{"formula": "Mg3LaSb3", "sg": "R-3", "xc": "r2SCAN+rVV10", "electron density-of-states effective mass [m_0]": 3.0, "effective density of states in the conduction band at 300 K [per cm³]": 1.3e+20, "energy difference between the first and second conduction bands [eV]": 0.17, "effective mass of a hole (m*h) [m_0]": 0.37, "mh* (DOS) [m_0]": 0.48, "effective density of states at the valence band edge at 300 K [per cm³]": 8.3e+18}
{"formula": "Sr2Ca4La", "sg": "P3m1", "xc": "r²SCAN", "Sr 4d partial density of states at the Fermi level per eV per Sr atom": 0.44, "Ca 3d partial density of states at the Fermi level per eV per Ca atom": 0.28, "La 5d partial density of states at the Fermi level per eV per La atom": 0.59, "La 4f partial density of states at the Fermi level per eV per La atom": 0.056}
{"formula": "InBi2CaO6", "sg": "R3", "xc": "r²SCAN", "m* of holes parallel to the (001) plane [m_0]": 3.5, "hole mass parallel to the c-axis [m_0]": 4.3}
{"formula": "Sc3ZrCu4", "sg": "P4/mmm", "xc": "r²SCAN", "ρλ along the worst axis [×10⁻¹⁶ Ω m²]": 16.0, "spin polarisation of the current [%]": -27}
{"formula": "Ta2Nb2C3", "sg": "C2/m", "xc": "r²SCAN", "average Ta Bader charge [e]": 1.66, "average Nb Bader charge [e]": 1.27, "average C Bader charge [e]": -1.95}
{"formula": "Ti2SrBaO6", "sg": "P4/mmm", "xc": "HSE", "calculated VBM–CBM gap [eV]": 3.27, "experiment": "Ti2SrBaO6 (alloy, Pm-3m): band gap = 3.46 eV (film, optical absorption edge)"}
{"formula": "Rb3CaMn2Cl9", "sg": "P-3m1", "xc": "r2SCAN+U+rVV10", "magnetization M [μB per atom]": 0.00}
{"formula": "PbLu2F8", "sg": "C2/m", "xc": "r2SCAN shifted to the HSE06 gap", "direct absorption onset at α = 1 μm⁻¹ [eV]": 7.47, "calculated absorption threshold measured from the band-gap energy [eV]": 0.09, "direct absorption onset at α = 10 μm⁻¹ [eV]": 7.76, "α_dir(589 nm) [per μm]": 0.00, "ideal solar cell efficiency for a 0.5 μm thick absorber with direct absorption only [%]": 0.0}
{"formula": "CH2N6O2", "sg": "P-1", "xc": "r2SCAN+rVV10", "volume per atom [A^3/atom]": 10.7, "experiment": "volume = 11.54 Å³/atom (293 K, diffraction)"}
{"formula": "ZnY7", "sg": "P4/mmm", "xc": "r²SCAN", "magnetization M [μB per atom]": 0.00}
{"formula": "Ag3In2Sn2", "sg": "C2/m", "xc": "r²SCAN", "volume per atom [A^3/atom]": 23.2}
{"formula": "Rh2MgP2", "sg": "I4/mmm", "xc": "r²SCAN", "bulk elastic modulus [GPa]": 168}